Calculated properties

crystal  space group  case  method  volume [Å³ per atom]  measured
WMoSi4  C2/m  -2% biaxial strain in the (001) plane  PET-OMAD-S (machine-learned potential)  13  -
SiSn  C2/m  -  GGA-PBEsol  27  -
SnGeSi10  Cm  -2% biaxial strain in the (100) plane  GGA-PBE  21  -
Sc4Te2Se  R-3m  -  GGA-PBEsol  24  -
B2AlP2As  P3m1  -  GGA-PBE  15  -
InN (indium mononitride)  Pa-3  -  CHGNet 0.3.0 (machine-learned potential)  15  InN (P63mc): volume 15.39 Å³/atom (diffraction)
Co2NiB  Pnma  +0.75% biaxial strain in the (001) plane  PET-OMat-S (machine-learned potential)  9  -
Sr2AlSbO6  Fm-3m  -  PET-MAD-S 1.6+D3(BJ) (machine-learned potential)  12  -
MoW3S8  Imm2  +0.8% biaxial strain in the (001) plane  GFN1-xTB (tight binding)  17  -
RuNiBi2  P-3m1  -  MACE-MPA-0 (machine-learned potential)  20  -
spinel cobalt ferrite  Fd-3m  -  r²SCAN  10  -
AlGaAsSb  R3m  -  PBE+D3(BJ)  26  -